Compound & Space group & System & Method & Remark & Calculated band gap [eV] & measured \\
\hline
BaSrTi2O6 & I4mm & - & GGA-PBEsol & - & 1.8 & Ba0.5Sr0.5TiO3 (alloy, Pm-3m): optical gap = 3.96 eV (film) \\
ordered Mg$_{0.25}$Zn$_{0.75}$O & P3m1, trigonal & - & LDA & - & 1.2 & Mg0.25Zn0.75O (alloy, wurtzite, P63mc): band gap = 3.8 eV (film, 300 K, optical absorption) \\
OTaTe & Pmn2$_1$, orthorhombic & at a pressure of 2.5 GPa & WC & - & 0.0 & - \\
ordered In$_{0.75}$Ga$_{0.25}$P$_{0.25}$As$_{0.75}$ & Pm, monoclinic & - & LDA & - & 0.0 & - \\
CNTi$_2$ & P4/mmm, tetragonal & uniaxial [100] strain of +2%, laterally clamped & GGA-PBE & - & 0.0 & - \\
ordered Hf$_{0.5}$Zr$_{0.5}$O$_2$ & P$\bar{4}$m2, tetragonal & (100) biaxial strain, ε = +3% & GW (G0W0 from PBE) & - & 5.9 & - \\
AsSbSeTe$_2$ & - & sheet & HSE06 & - & 0.6 & - \\
rock-salt lithium chloride & Fm$\bar{3}$m, cubic & uniaxial [001] strain of +1.6%, laterally clamped & GGA-PBEsol & - & 6.2 & unstrained LiCl (rock salt, Fm-3m): band gap = 9.4 eV (mostly low-temperature values) \\
GeSc4Te7 & P-3m1 & - & GGA-PBE & - & 0.4 & - \\
Ge3Si5 & P3m1 & -3% biaxial strain in the (0001) plane, other dimensions held & PBE+rVV10L & doubtful: the gap is so narrow that the bands may be crossed or inverted & 0.0 & - \\
anatase titania & I4$_1$/amd, tetragonal & (100) biaxial strain, ε = +0.8% & GFN1-xTB (tight binding) & - & 1.7 & unstrained TiO2 (anatase, I41/amd): band gap = 3.2 eV \\
Na4Br3Cl & Pm-3m & - & GW (G0W0 from PBE) & - & 7.0 & - \\
antifluorite Li2Se & Fm-3m & +0.5% biaxial strain in the (110) plane & HSE06 & - & 4.3 & - \\
HgPb$_5$S$_6$ & P$\bar{6}$m2, hexagonal & - & GGA-PBEsol & - & 0.2 & - \\
Ge3Si3N8 & P-6 & -2% biaxial strain in the (0001) plane & HSE06@PBE & - & 4.7 & - \\
O$_{13}$Pb$_4$Sb$_2$Ti$_2$ & Imm2, orthorhombic & - & GGA-PBE & - & 1.3 & - \\
AlAs$_2$B$_5$P$_4$ & Cm, monoclinic & - & PBE+D3(BJ) & - & 0.7 & - \\
ordered ZnS$_{0.5}$Se$_{0.5}$ & R3m, rhombohedral & +1.6% axial strain in the [0001] direction & HSE06@PBE & - & 2.5 & - \\
Ga2AlAs3 & P3m1 & - & GGA-PBEsol & - & 0.7 & - \\
CrLa$_2$O$_6$ & I$\bar{4}$2m, tetragonal & (001) biaxial strain, ε = -1% & r²SCAN & - & 2.5 & unstrained CrLa2O6 (C2/c): band gap = 2.39 eV (powder, diffuse reflectance absorption edge) \\
Y3BiO4Se2 & Amm2 & -1% biaxial strain in the (010) plane & revPBE & - & 1.8 & - \\
Ga2SeS & P63mc & - & HSE06@PBE & - & 2.0 & - \\
N$_2$ScY & R$\bar{3}$m, rhombohedral & - & GGA-PBE & doubtful: so small a gap may close between the k-points & 0.0 & - \\
ordered SnS$_{1.5}$Se$_{0.5}$ & Ima2, orthorhombic & (001) biaxial strain, ε = +2% & HSE06@PBE & - & 1.4 & - \\